HSE06 hybrid DFT predicts that Hf3ZrPd2 (P4mm) (remark: doubtful: it includes the strain energy of another functional's geometry) has an energy of formation of -0.6 eV/atom.

HSEsol gives MgLaCu2P2 (P-3m1) a bulk modulus of 95 GPa.

HSE06+D3 predicts that PH2F3 (Cmcm) (at 2 GPa) (remark: doubtful: two programs disagree under rVV10) has a lattice constant b of 7.554 Å and a change in volume of -11.01 %.

SCAN gives TiZn2Ga (P4/mmm) (remark: doubtful: it includes the strain energy of another functional's geometry) an energy of formation of -0.4 eV/atom.

GGA-PBEsol predicts that Sr3Y2Ag2O5Se2 (I4/mmm) has a mean electron mass of 0.25 m_e.

MS1 gives NaGeSb (R3m) a hole mass (harmonic mean over directions) of 0.329 m_e.

MS1 predicts that Ir3Ge (I4/mcm) has a volume of 14 Å³/atom.

HSE03 predicts that Ta5Mo (P-3m1) has a density of states within about 0.2 eV of the Fermi level of 0.858 states/eV per atom, a shear modulus (Hill average) of 72.96 GPa, a Young's modulus (Hill average) of 196.6 GPa, an elastic constant C11 of 302.8 GPa, an elastic constant C12 of 180.3 GPa and an elastic constant C13 of 163.5 GPa.

LC-ωPBE+SOC gives In3GaSbAs3 (R3m) a calculated band gap of 4.7 eV.

r2SCAN meta-GGA gives Sr2MgTeO6 (C2/m) a mean distance from Sr to its 12 nearest neighbours of 2.807 Å.

BLYP predicts that RbKNaRhH6 (P3m1) has a mean electronic relative permittivity of 2.677, a long-wavelength refractive index (mean over directions) of 1.636 and a birefringence (extraordinary less ordinary index) of -0.029.

GGA-PBEsol predicts that trigonal barium silicide (P-3m1) has a bulk modulus of 58 GPa. Experiment gives BaSi2 (Pnma) a bulk modulus of 27.9 GPa.

r²SCAN+D3(BJ) predicts that Hf2TaWS4Se4 (C2/m) (remark: without LO-TO splitting) has a top optical phonon of 340 cm-1.

DFT-LDA gives ordered Zr0.5Hf0.5N (R-3m) a density of states within about 0.2 eV of the Fermi level of 0.304 states/eV per atom and a mean Fermi velocity of 8.879 10⁵ m/s.

rSCAN gives ThCr2Si2-type BaRh2As2 a density of states within about 0.2 eV of the Fermi level of 0.664 states/eV per atom.

GGA-PBEsol predicts that CaSnTe2 (R-3m) has a calculated smallest direct gap of 0.971 eV.

GGA-PBEsol gives LaGdGa2Al6 (Amm2) a calculated band gap of 0.0 eV.

r²SCAN+rVV10 predicts that Pb2Bi2STe4 (R3m) has a lowest optical phonon at the zone centre (negative if imaginary) of 19.61 cm⁻¹.

r2SCAN meta-GGA predicts that CdGeSe2 (P4/mmm) has an energy of formation of -0.4 eV/atom.

HSE06 hybrid DFT gives Si4C3Ge (Pmm2) (+2% equibiaxial strain in (001)) (remark: doubtful) an energy relative to the unstrained cell of 9.616 meV/atom.

AM05 predicts that ordered Cd0.5Zn0.5Au (P4/mmm) has a density of states within about 0.2 eV of the Fermi level of 0.237 states/eV per atom and a mean Fermi velocity of 13.48 10⁵ m/s.

vdW-DF2 predicts that CoAsS4 (C2/m) (remark: without LO-TO splitting) has a top optical phonon of 324 cm-1.

PET-OMAD-S (machine-learned potential) gives Ba3MgGe2 (Pn-3m) a volume of 37 Å³/atom.

r2SCAN meta-GGA gives WCoRu (Imm2) an energy of formation of 0.1 eV/atom.

vdW-DF2 gives Li3CuCl4 (R3m) an energy of formation of -1.8 eV/atom.

r2SCAN meta-GGA gives wurtzite zinc monoselenide (P6_3mc) (-1.5% equibiaxial strain in (10-10)) an energy relative to the unstrained cell of 3.848 meV/atom and a mean in-plane stress, positive in tension of -1.825 GPa.

GGA-PBEsol predicts that MgHg3S2Te2 (Amm2) (remark: without LO-TO splitting) has a top optical phonon of 303 cm-1.

GGA-PBEsol predicts that Al5PAsSb3 (Imm2) has a lowest optical phonon at the zone centre (negative if imaginary) of 52.04 cm⁻¹.

r²SCAN+D3(BJ) gives Ba2MgH6 (Fm-3m) an energy of formation of -0.6 eV/atom.

r2SCAN meta-GGA gives In2GaAsSb2 (P3m1) (+1.5% biaxial strain in the (0001) plane) a lowest optical phonon at the zone centre (negative if imaginary) of 25.90 cm⁻¹.

DD-PBE0 gives CdZn2STe2 (I-4m2) (ε_[001] = -1.5%, uniaxial) a calculated band gap of 1.7 eV.

PET-OMat-S (machine-learned potential) gives AgCuCdSiSe4 (I-4) a shear modulus (Hill average) of 19.80 GPa, a Young's modulus (Hill average) of 52.95 GPa, an elastic constant C11 of 72.02 GPa, an elastic constant C12 of 48.29 GPa, an elastic constant C13 of 44.87 GPa and an elastic constant C33 of 68.44 GPa.